Experimentally, FePt3 (Pm-3m) has a volume of 14.42 Å³/atom (diffraction). When FePt3 in R-3m is calculated with r2SCAN+rVV10, the volume is 14.5 Å³ per atom.
When the Hf-Ti-Rh compound HfTiRh6 in P4/mmm, tetragonal is calculated with PBEsol+DMFT, the largest lasting moment of a d shell in the paramagnet is 0.081 μB, the largest instantaneous moment of a d shell is 1.550 μB and the mass enhancement of the quasiparticles is 1.131.
Experiment gives Al0.40Ga0.60As (alloy, F-43m) a band gap of 1.92 eV (film, 296 K, band-edge photoluminescence peak energy, composition by AES). We ran GW (G₀W₀@PBE) on gallium aluminum arsenide (Ga3Al2As5) in I-4m2, tetragonal (remark: doubtful: the k-mesh, or the interpolation on it, may be too coarse) and found that its theoretical smallest direct gap is 1.803 eV.
When the Mn-Rh compound Mn5Rh in Cmmm, orthorhombic is calculated with DFT (r2SCAN), the net magnetic moment is 0.00 μB per atom.
When TiW3S7Se in P3m1, trigonal is calculated with rev-vdW-DF2, the volume is 18.5 Å³ per atom.
When Eu2Rh2Al8SiGe3 in I4mm (at 8 GPa) is calculated with DFT (r2SCAN), the net magnetic moment is 0.86 μB per atom.
When the Mo-Pt compound MoPt5 in P-62m, hexagonal is calculated with DFT (PBEsol), the formation energy is -0.18 eV per atom.
We ran HSE12s on samarium tin oxide (SmSnO) in P4/nmm, tetragonal (using the LuSnO cell parameters) and found that its density of states within about 0.2 eV of the Fermi level is 0.170 states/eV per atom, its spin polarisation near the Fermi level is -4.38 % and its largest spin moment on one atom is 4.884 μB.
When Ag2ZnSiSe2Te2 in C2, monoclinic (ε_[100] = -1%, uniaxial) is calculated with PET-MAD-S 1.6 (machine-learned potential), the volume is 26.8 Å³ per atom.
When the Sr-Pt-Zn compound Sr2PtZn in P2_1/m, monoclinic is calculated with DFT (r2SCAN), the density of states within about 0.2 eV of the Fermi level is 0.517 states/eV per atom.
When C11H15CuCl2N2O2 in P1, triclinic (using the C11H15AuCl2N2O2 cell parameters) is calculated with r2SCAN+D3(BJ) (remark: doubtful: the result may have an error that comes from the set-up or the analysis), the mean electron effective mass is 7.56 electron masses.
When AlWTiHf2N5 in Imm2 (+2% uniaxial strain along [010]) is calculated with PET-OMat-S (machine-learned potential), the volume is 10.5 Å³ per atom.